[GFN1-xTB (tight binding)] 4H-SiC (space group P63mc), +1.2% shear strain between [1-100] and [0001] (remark: doubtful): me* = 0.54 m_0 [experimental value: unstrained SiC (4H, P63mc): electron mass = 0.36 m_e (300 K)]
[DFT (r2SCAN)] Cs2N3Cl (space group P4/mbm): calculated electronic band gap = 4.44 eV
[DFT-PBEsol] Sr4Rh3P (space group Pmm2) (remark: without LO-TO splitting): highest Γ-point phonon frequency = 336 cm-1
[PET-MAD-S 1.6 (machine-learned potential)] ZnHg2Mg2Se5 (space group Imm2), on the lattice of Mg2Cd2ZnSe5: arithmetic mean of the Voigt and Reuss shear moduli = 17.92 GPa, VRH-averaged elastic modulus E = 48.25 GPa, Poisson's ratio (Hill) = 0.346, longitudinal acoustic velocity (polycrystalline average) = 3.655 km/s, isotropic aggregate VS = 1.773 km/s, Debye temperature from elastic constants = 198.9 K
[DFT-PBEsol] Pb3AsO4F3 (space group P1) (remark: doubtful): harmonic mean of the directional hole effective masses = 1.681 m_0
[DFT (LDA)] Fe2NiSe4 (space group C2/m), -1.5% biaxial strain in the (001) plane: density of states N(E) averaged over approximately EF ± 0.2 eV = 0.996 states/eV per atom, spin polarization near the Fermi level = -41.08 %, maximum atom-resolved spin moment = 1.780 Bohr magnetons
[hybrid DFT (HSE06)] NiBa2P2 (space group I4/mmm), at 3 GPa (remark: doubtful): calculated electronic band gap = 0.59 eV
[rVV10] PtIrScCa (space group Amm2) (remark: doubtful: it includes the strain energy of another functional's geometry): heat of formation = -0.70 eV/atom
[DFT-PBEsol] GaZnAu4Ce (space group P4/nmm): mass per unit volume = 13.76 g/cm³, nearest-neighbor distance averaged over all atoms = 2.761 Å, unit-cell parameter a = 6.944 Å, c lattice constant = 5.322 Å
[PET-OMat-S (machine-learned potential)] ZrFe4Hf (space group F-43m), -1% uniaxial strain along [001]: V/N = 14.2 Å³/atom
[hybrid DFT (HSE06)] Pb4SSe2Te (space group R3m): calculated electronic band gap = 0.87 eV
[HSE06+D3] SbF3 (space group Ama2) (remark: doubtful: two programs disagree under rev-vdW-DF2): V/N = 16.5 Å³/atom [experimental value: volume = 16.76 Å³/atom (diffraction)]
[WC] YGa2ScN4 (space group Pmm2): harmonic mean of the directional hole effective masses = 2.140 m_0
[SevenNet-l3i5 (machine-learned potential)] AlCo4Ti5 (space group P4/mmm): V/N = 13.7 Å³/atom
[hybrid DFT (HSE06)] NbZrN (space group P4/nmm): incompressibility = 220 GPa
[BLYP+SOC] CoFeTi2 (space group P4/mmm): net magnetic moment μ = 0.19 μB per atom
[DFT-PBEsol] ZrIrPb (space group P-62m): elastic constant C33 = 189.4 GPa, elastic constant C44 = 70.22 GPa, Poisson's ratio (Hill) = 0.350, longitudinal acoustic velocity (polycrystalline average) = 4.113 km/s, isotropic aggregate VS = 1.975 km/s, Debye temperature from elastic constants = 245.0 K
[MACE-MPA-0 (machine-learned potential)] Hg5Mg3S8 (space group R3m): elastic constant C44 = 13.76 GPa, Poisson's ratio (Hill) = 0.358, longitudinal acoustic velocity (polycrystalline average) = 3.680 km/s, isotropic aggregate VS = 1.732 km/s, Debye temperature from elastic constants = 196.7 K
[SevenNet-0 (machine-learned potential)] Sc2MgSiO6 (space group P-6m2) (remark: without LO-TO splitting): highest Γ-point phonon frequency = 1010 cm-1
[DFT (r2SCAN)] Sr4Hf3RuO12 (space group P4/mmm), on the lattice of Ba4Hf3RuO12: density of states N(E) averaged over approximately EF ± 0.4 eV = 0.110 states/eV per atom, spin polarization near the Fermi level = -74.78 %, maximum atom-resolved spin moment = 1.622 Bohr magnetons
[DFT (r2SCAN)] LaCaSe2 (space group P4/mmm): heat of formation = -2.24 eV/atom
[DFT (r2SCAN)] TaBa3O6 (space group C2/m): V/N = 17.5 Å³/atom
[hybrid DFT (HSE06)] BiBaO3 (space group P-1) (remark: doubtful: it includes the strain energy of another functional's geometry): heat of formation = -1.83 eV/atom
[SevenNet-0 (machine-learned potential)] BaCa2ScO4F (space group I4/mcm) (remark: without LO-TO splitting): highest Γ-point phonon frequency = 637 cm-1
[HISS] Ru2LuBP (space group Cmcm): V/N = 14.3 Å³/atom
[r²SCAN+D3(BJ)-ATM] COS (space group R3m): heat of formation = -0.60 eV/atom
[MACE-MPA-0 (machine-learned potential)] ZnGeO3 (space group Cmcm): V/N = 9.8 Å³/atom
[PET-MAD-S 1.6 (machine-learned potential)] Mn4ScLuC4 (space group F222), +2.4% biaxial strain in the (001) plane: V/N = 11.0 Å³/atom
[DFT-PBEsol] Ru2Si3 (space group P-3m1): V/N = 14.0 Å³/atom [experimental value: Ru2Si3 (P-4c2): volume = 13.47 Å³/atom (diffraction)]
[PET-OMat-S (machine-learned potential)] NiRhSi3Ge (space group Pm): V/N = 14.9 Å³/atom
[DFT (LDA)] SnZn3Co4 (space group I4/mmm): V/N = 11.7 Å³/atom
[HSE06@PBE] AuRbCl4 (space group P21/c), on the lattice of KAuCl4: calculated electronic band gap = 2.65 eV [experimental value: unstrained AuRbCl4 (layered ABX4 type, monoclinic, C2/c): optical gap = 2.37 eV (powder absorption spectroscopy)]